DFT results

Ni$_5$MnTi$_2$O$_{12}$ in No. 1 was studied in r2SCANh, where its atomic volume equals 9.6 Å^3/atom.
Within r2SCAN+rVV10, NaMgPdAgBiSb in No. 160 is found to have an atomic volume of 23.0 Å^3/atom.
LiMg$_2$SbP in No. 71 was studied in rev-vdW-DF2, where its atomic volume equals 23.1 Å^3/atom.
In2GaTe4 in R-3m was studied in optB86b-vdW, where its atomic volume equals 29.5 Å^3/atom.
As measured, (SF3)(BF4) (Pnma) has a volume of 13.77 Å³/atom (diffraction). Within HSE06+D3, (SF3)(BF4) in R3 is found to have an atomic volume of 18.4 Å^3/atom.
Within HSE06, Sc$_2$Ti$_2$O$_7$ in No. 12 is found to have an atomic volume of 12.0 Å^3/atom.
Cs$_2$Nd$_2$(SeO$_3$)(TeO$_3$)I$_4$ in No. 11 was studied in HSE06, where its atomic volume equals 32.4 Å^3/atom.
Experimentally, PrCuO2 (R-3m) has a volume of 17.34 Å³/atom (diffraction). delafossite PrCuO$_2$ was studied in r2SCAN+rVV10, where its atomic volume equals 17.5 Å^3/atom.
Lu3BS6 in Cmc21 was studied in r2SCAN+D3, where its atomic volume equals 20.0 Å^3/atom.
Within r2SCAN+U, RaNiO$_3$ in No. 62 is found to have an atomic volume of 17.7 Å^3/atom.
Experimentally, SnSe2 (P-3m1) has a volume of 25.74 Å³/atom (diffraction). Within r2SCAN, SnSe2 in Fd-3m is found to have an atomic volume of 27.2 Å^3/atom.
BeInAlSiAs4 in I-4 was studied in r2SCAN+rVV10, where its atomic volume equals 21.8 Å^3/atom.
Mg3VS4 in P-6m2 was studied in r2SCAN+rVV10, where its atomic volume equals 17.0 Å^3/atom.
Experimentally, LiVS2 (P-3m1) has a volume of 15.19 Å³/atom (diffraction). Within r2SCAN+rVV10, LiVS$_2$ in No. 12 is found to have an atomic volume of 15.6 Å^3/atom.
Within r2SCAN, Ca$_3$MgB$_8$O$_{16}$ in No. 4 is found to have an atomic volume of 8.7 Å^3/atom.
Within optB86b-vdW, Cu$_2$In$_2$SnS$_5$ in No. 1 is found to have an atomic volume of 22.4 Å^3/atom.
As measured, ZnTa2O6 (Pbcn) has a volume of 11.32 Å³/atom (diffraction). ZnTa2O6 in P42/mnm was studied in r2SCAN, where its atomic volume equals 11.5 Å^3/atom.
Within r2SCAN, HoScPd in Pnma is found to have an atomic volume of 22.4 Å^3/atom.
NaNi3O6 in C2/m was studied in r2SCAN+U, where its atomic volume equals 11.2 Å^3/atom.
ZnBe$_3$Te$_4$ in No. 215 was studied in r2SCAN, where its atomic volume equals 24.1 Å^3/atom.
TcSi$_2$ in No. 180 was studied in r2SCAN, where its atomic volume equals 12.9 Å^3/atom.
Within r2SCAN, InPb in I41md is found to have an atomic volume of 30.0 Å^3/atom.
Within r2SCAN+rVV10, GeSe2 in Fdd2 is found to have an atomic volume of 29.2 Å^3/atom.
Within r2SCAN+U, MgNb$_2$O$_4$ in No. 58 is found to have an atomic volume of 11.2 Å^3/atom.
Within r2SCAN, Hf$_2$(CN$_2$)F$_6$ in No. 127 is found to have an atomic volume of 15.3 Å^3/atom.
Be$_2$SiC$_2$ in No. 73 was studied in r2SCAN+rVV10, where its atomic volume equals 8.3 Å^3/atom.
ordered InSb$_{0.5}$As$_{0.5}$ in No. 115 was studied in HSE06+D3, where its atomic volume equals 30.3 Å^3/atom.
Cs$_4$Zn$_5$BeTe$_8$ in No. 23 was studied in r2SCAN, where its atomic volume equals 34.5 Å^3/atom.
Within r2SCAN+D4, ordered Hf$_{1.5}$Ti$_{0.5}$Te in No. 99 is found to have an atomic volume of 24.1 Å^3/atom.
TlMn$_4$O$_8$ in No. 8 was studied in r2SCAN, where its atomic volume equals 10.9 Å^3/atom.
Within r2SCAN+rVV10, LiSiBS$_4$ in No. 82 is found to have an atomic volume of 18.1 Å^3/atom.
LiNbO3-type ZnGeO3 in R3c was studied in HSE06, where its atomic volume equals 9.5 Å^3/atom.